1. body-centered cubic K(1 1 0) surface, slab thickness = 11.1 Å: PBEsol (remark: doubtful: the k-mesh, or the interpolation on it, may be too coarse) E_vac − EF 2.48 eV [lab value: work function 2.39 eV (single crystal, (110) face)]
2. orthorhombic TaCrO₄(1 0 0) surface (Pmn2₁, No. 31), slab thickness = 6.1 Å: PBEsol max. atomic spin moment ms 2.177 μ_B
3. cubic YMg₄Ca (F4̄3m, No. 216), substitutional Cd impurity at the Mg site, 1-in-16 replacement: optB86b-vdW D(E) averaged from about 0.4 eV below to about 0.4 eV above EF 0.783 states/eV per atom
4. In2NAs (R3m), neutral H interstitial, under -2% of biaxial strain in the (0001) plane (on the ordered crystal's own axes), 28-atom cell: r²SCAN D(E) averaged from about 0.4 eV below to about 0.4 eV above EF 0.167 states/eV per atom
5. InGaS2Te (Imm2), (010) surface, 15.0 Å film: HSE06 ionization energy 5.73 eV
6. ullmannite-type PdSbTe: LDA calculated energy band gap 0.00 eV [lab value: PdSbTe (cobaltite type): band gap 0 eV (a metal, no gap)]
7. BN (P-6m2), sheet, 2 layers: HSE06 calculated Eg^dir 5.899 eV [lab value: BN (hexagonal (layered), P63/mmc): smallest direct gap 6.42 eV (film, 300 K, photocurrent excitation spectroscopy)]
8. orthorhombic ordered Sc₀.₄In₀.₄Al₀.₂N (Imm2, No. 44): PBEsol ΔHf -0.94 eV/atom
9. monoclinic Ga₃TeSe₂ (Cm, No. 8), free-standing 2D crystal, 1-layer slab: PBE0@PBE ionization energy 6.40 eV
10. Ge5SiN8 (F-43m), neutral Si-on-Ge antisite (4-fold site), 28-atom cell, from the pure elements: PBE ΔEf -1.85 eV
11. monoclinic ordered In₀.₇₅Ga₀.₂₅Se (Pm, No. 6): MACE-MPA-0+D3(BJ) (machine-learned potential) isotropic shear modulus μ (Hill approximation) 15.48 GPa, aggregate Young's modulus Y (VRH) 39.10 GPa, ν_VRH 0.263
12. monoclinic VCd₂AsO₇ (Cm, No. 8), neutral H interstitial, 33-site supercell: LDA (remark: doubtful) max. atomic spin moment ms 0.766 μ_B
13. hexagonal ZnMgNF(112̄0) surface (P6̄m2, No. 187), slab thickness = 3.5 Å: HSEsol calculated energy band gap 3.49 eV
14. trigonal GaIn₂Sc₃N₆ (P3m1, No. 156): PBEsol0 (remark: doubtful: it includes the strain energy of another functional's geometry) E_mix (ref. ScInN₂ and ScGaN₂, both P3m1) 15.72 meV per atom
15. monoclinic ordered Si₀.₅Ge₀.₂Sn₀.₃ (Cm, No. 8): PBE (remark: doubtful: it includes the strain energy of another functional's geometry) ΔHf 0.12 eV/atom
16. rhombohedral ordered LiTa₀.₅Nb₀.₅O₃ (R3, No. 146): LAK volume 10.9 Å^3/atom
17. NbCu (P63/mmc), (11-20) surface, 4.0 Å film: PBE E_vac − EF 4.31 eV
18. trigonal HfAl₂PbO₆(112̄0) surface (P3̄m1, No. 164), slab thickness = 5.2 Å: HSE06 calculated energy band gap 3.12 eV
19. orthorhombic Ti₃CN₂(0 0 1) surface (Immm, No. 71), slab thickness = 13.5 Å: PBEsol E_vac − EF 3.00 eV
20. MnGaGe (P4/nmm), (001) surface, 17.6 Å film: PBE magnetic moment 0.73 μB/atom
21. orthorhombic GaAs (Cmc2₁, No. 36): HSE06@PBE calculated energy band gap 1.37 eV [lab value: GaAs (phase not stated): band gap 1.43 eV (near room temperature)]
22. θ-TaN (P-6m2), (11-20) surface, 10.3 Å film: PET-OMat-S (machine-learned potential) surface energy 2.58 J/m²
23. trigonal ordered In₀.₅Ga₀.₅Se (P3m1, No. 156), free-standing 2D crystal, 1-layer slab: r²SCAN (remark: doubtful) conduction band minimum below the vacuum level 4.07 eV
24. trigonal PtSeTe (P3m1, No. 156), neutral Se on the Te site, pure-element reservoirs, 27-atom supercell: PBEsol (remark: doubtful) ΔEf 0.06 eV
25. trigonal Ca₂BaS₃(112̄0) surface (P3̄m1, No. 164), slab thickness = 4.1 Å: PBE+D4 conduction band minimum below the vacuum level 1.82 eV
26. MgZn2O3 (I-4m2), Y substituting for Mg, under -2.4% of biaxial strain in the (001) plane, 1 in 5: PBEsol energy of substitution -0.52 eV
27. fluorite-type CoSi₂(1 1 1) surface, slab thickness = 12.2 Å: LDA E_vac − EF 5.20 eV [lab value: CoSi2 (Fm-3m): work function 4.77 eV (photoemission in ultrahigh vacuum)]
28. tetragonal TiBrCl(1 0 0) surface (P4/nmm, No. 129), slab thickness = 11.5 Å: PBE surface energy 0.10 J/m²
29. monoclinic CuCo (C2/m, No. 12): PET-OMat-S (machine-learned potential) isotropic shear modulus μ (Hill approximation) 65.56 GPa, aggregate Young's modulus Y (VRH) 174.1 GPa
30. monoclinic H₄FeO₂Cl₂(1 1 0) surface (C2/m, No. 12), slab thickness = 5.8 Å: r²SCAN surface energy 0.07 J/m²
31. rhombohedral InS (R3m, No. 160), substitutional Sb impurity at the S site (site 2 of 2), 1-in-14 replacement: PBE+D3(BJ) calculated largest gap near EF 0.260 eV, calculated gap between the highest occupied and lowest unoccupied levels 0.000 eV [lab value: undoped InS (β, orthorhombic, Pnnm): band gap 2.07 eV (indirect)]
32. triclinic BiPdSb(1 1 0) surface (P1̄, No. 2), slab thickness = 9.4 Å: AM05 (remark: doubtful: it includes the strain energy of another functional's geometry) surface energy 0.54 J/m²